DFT results

[HSE06@PBE] wurtzite Si0.5Ge0.5 in P63mc, hexagonal, +2% uniaxial strain along [1-100]: calculated smallest valence-to-conduction band gap at the same k-point = 0.723 eV
[DFT (PBE)] rhombohedral potassium tantalate (KTaO3) in R3m, rhombohedral (remark: doubtful): harmonic mean of the directional hole effective masses = 1.534 m_e
[r2SCAN meta-GGA] YAgMg in P-62m: compression modulus = 53 GPa
[r2SCAN meta-GGA] trigonal barium magnesium niobate (Ba3MgNb2O9) in P-3m1, trigonal (remark: doubtful): harmonic mean of the directional hole effective masses = 1.297 m_e
[DFT (PBE)] orthorhombic Ag4In in Ccce, orthorhombic: cell length a = 5.799 Å, length of lattice vector b = 14.72 Å, unit-cell parameter c = 4.949 Å, D_calc = 8.587 g/cm3, mean distance to the closest neighbouring atom = 2.832 Å
[LAK] tetragonal CsMnBi in P4/nmm, tetragonal, on the lattice of RbMnBi: maximum local spin moment = 4.342 μB [measured: unstrained CsMnBi (P4/nmm): ordered moment = 4.33 μB (powder, for Mn, 8.5 K, neutron diffraction)]
[r2SCAN meta-GGA] hafnium tritelluride (HfTe3), 2D slab (remark: without LO-TO splitting): highest Γ-point phonon frequency = 188 cm⁻¹
[HSE06@PBE] 2H-molybdenum ditelluride: calculated band gap = 1.09 eV [measured: band gap = 1.0 eV (2H)]
[PET-OMat-S (machine-learned potential)] rhombohedral TaSi4C5 in R3m, rhombohedral: compression modulus = 201 GPa
[DFT (PBE)] Na2RbS3 in Amm2: harmonic mean of the directional hole effective masses = 1.946 m_e
[PBEsol+D3] monoclinic Al6N5As in Cm, monoclinic: electronic DOS in a window of about ±0.4 eV centered on the Fermi energy = 0.026 states/eV per atom
[DFT (PBE)] TlInN2 in P3m1, +2% biaxial strain in the (10-10) plane: average volume per atom = 18.0 A^3/atom
[DFT (PBE)] Pt3Fe in P4/mmm, +1.2% biaxial strain in the (001) plane: average volume per atom = 15.0 A^3/atom [measured: unstrained Pt3Fe (Pm-3m): volume = 14.42 Å³/atom (diffraction)]
[SevenNet-l3i5 (machine-learned potential)] tetragonal ordered SrHf0.5Zr0.5O3 in P4/mmm, tetragonal, at 10 GPa: average volume per atom = 13.7 A^3/atom
[WC] CrMoC in P3m1: electronic DOS in a window of about ±0.2 eV centered on the Fermi energy = 0.663 states/eV per atom, average v_F = 4.218 10⁵ m/s
[DFT (PBEsol)] hexagonal iridium (Ir) in P63/mmc, hexagonal: D_calc = 22.71 g/cm3, mean distance to the closest neighbouring atom = 2.708 Å, cell length a = 2.708 Å, unit-cell parameter c = 8.854 Å, minimum nearest-neighbour distance for Ir = 2.708 Å [measured: Ir (Fm-3m): density = 22.4 g/cm³ (298 K, rounded value)]
[DFT (PBEsol)] hcp Pb in P63/mmc: cell length a = 3.462 Å, unit-cell parameter c = 5.708 Å, D_calc = 11.61 g/cm3, mean distance to the closest neighbouring atom = 3.462 Å [measured: a = 3.48, c = 5.59 Å (diffraction); Pb (fc cubic, Fm-3m): density = 11.3 g/cm³ (293 K)]
[PET-OMAD-S (machine-learned potential)] η2-AlCu in C2/m, +2% biaxial strain in the (001) plane: average volume per atom = 14.0 A^3/atom [measured: unstrained AlCu (C2/m): volume = 14.03 Å³/atom (diffraction)]
[DFT (PBE)] hexagonal PtAg in P63/mmc, hexagonal (remark: doubtful: it includes the strain energy of another functional's geometry): enthalpy of formation = -0.02 eV atom⁻¹
[r2SCAN meta-GGA] hexagonal HfWN2 in P-6m2, hexagonal, +3% biaxial strain in the (0001) plane: average volume per atom = 11.2 A^3/atom
[DFT (PBE)] K2AgCrF6 in Fm-3m: maximum local spin moment = 2.819 μB
[revPBE] tetragonal Pb2HfSnO6 in P4/mmm, tetragonal: enthalpy of formation = -1.81 eV atom⁻¹
[r2SCAN meta-GGA] orthorhombic AgCu5Al6 in Pmmm, orthorhombic: D_calc = 5.952 g/cm3, mean distance to the closest neighbouring atom = 2.600 Å, mean bond length between the Ag site and its 14 nearest neighbours = 2.877 Å
[DFT (PBEsol)] orthorhombic Zr4SiC in Imma, orthorhombic, +0.8% biaxial strain in the (001) plane: cell length a = 6.816 Å, length of lattice vector b = 7.076 Å, unit-cell parameter c = 9.783 Å, D_calc = 5.702 g/cm3, mean distance to the closest neighbouring atom = 2.344 Å, shortest bond length from Si to its first coordination sphere = 2.554 Å
[DFT (PBEsol)] cubic Zr3Cu2Zn in Fd-3m, cubic: average volume per atom = 16.8 A^3/atom
[DFT (PBEsol)] Pb2ZrSnO6 in P4/mmm (remark: doubtful): harmonic mean of the directional hole effective masses = 1.624 m_e
[PBE+D3(BJ)] trigonal selenium (Se) in P3121, trigonal, +1% biaxial strain in the (0001) plane (remark: doubtful): static k value = 23.6 [measured: unstrained Se (hexagonal, P3121): static permittivity = 8.5 (300 K)]
[PET-OMat-S (machine-learned potential)] rutile hafnium oxide: single-crystal elastic constant C44 = 103.5 GPa, Voigt-Reuss-Hill Poisson ratio ν_VRH = 0.299 [measured: HfO2 (phase not stated): Poisson's ratio = 0.2]
[DFT (PBEsol)] MnFe6Co in I4/mmm: magnetic moment per atom = 2.13 μB/atom
[WC] trigonal GaY2N3 in P3m1, trigonal: electron effective mass = 0.20 m_e
[SCAN] rhombohedral InAlNSb in R3m, rhombohedral, on the lattice of InGaNSb: calculated band gap = 0.00 eV
[DFT (PBEsol)] tetragonal ruthenium dioxide (RuO2) in P42/mnm, tetragonal, -1.2% biaxial strain in the (001) plane: electronic DOS in a window of about ±0.2 eV centered on the Fermi energy = 0.535 states/eV per atom, strain-induced change in total energy = 4.166 meV atom⁻¹, avg. in-plane stress (+ = tension) = -5.295 GPa